Computed values

Crystal; Symmetry; System; Functional; Cell volume per atom [Å³/atom]; measured
CoPtCu; Imm2; -; EAM (force field); 12.1; -
WMoZr₂Ge₄Si₄; #26; 2:2 superlattice; PET-OMAD-S (machine-learned potential); 15.4; -
PtTiSe₂Te₂; #156; 2:2 superlattice; PET-MAD-S 1.6 (machine-learned potential); 25.2; -
cadmium lead mercury selenide CdPbHg₂Se₄; #156; 2:2 superlattice; SevenNet-l3i5 (machine-learned potential); 32.8; -
CdZnSeTe; #115; 2:2 superlattice; GGA-PBEsol; 27.8; -
WMoSe4; P-6m2; -; SevenNet-0+D3(BJ) (machine-learned potential); 20.1; -
vanadium niobium nitride VNbN₂; #187; -; LDA; 9.4; -
HfBiZn intermetallic; #59; 2:2 superlattice; PET-OMat-S (machine-learned potential); 24.6; -
zinc mercury hafnium oxide ZnHgHf₂O₆; #148; 2:2 superlattice; MACE-MPA-0 (machine-learned potential); 12.7; -
TiSiS4; Cmmm; -; PET-OMAD-S (machine-learned potential); 17.8; -
Ba2ZrTiO6; P4/mmm; 1 + 1 superlattice; r²SCAN; 13.8; -
InGaNAs; P3m1; -; GGA-PBE; 19.7; -
SrGaSi; Pmna; 2 + 2 superlattice; r²SCAN; 23.8; -
HfTiSe2S2; P3m1; -; LDA; 20.5; -
PtAs2; C2/c; -; MACE-MPA-0 (machine-learned potential); 20.6; PtAs2 (Pa-3): volume = 17.70 Å³/atom (diffraction)
cubic TiSrO₃; #221; -; CHGNet 0.3.0 (machine-learned potential); 12.3; volume = 11.91 Å³/atom (diffraction)